formula  space group  system  functional  volume [Å³/atom]  measured
TaNb3N4  R-3m  -  SevenNet-l3i5 (machine-learned potential)  11.0  -
NaAg2  Fd-3m  -  r2SCAN meta-GGA  20.7  volume 20.72 Å³/atom (diffraction)
MnNi2Si  Fm-3m  -  PET-OMat-S (machine-learned potential)  11.5  -
La3Y3TaNbO14  P1  -1.6% biaxial strain in the (001) plane  SevenNet-0 (machine-learned potential)  14.1  -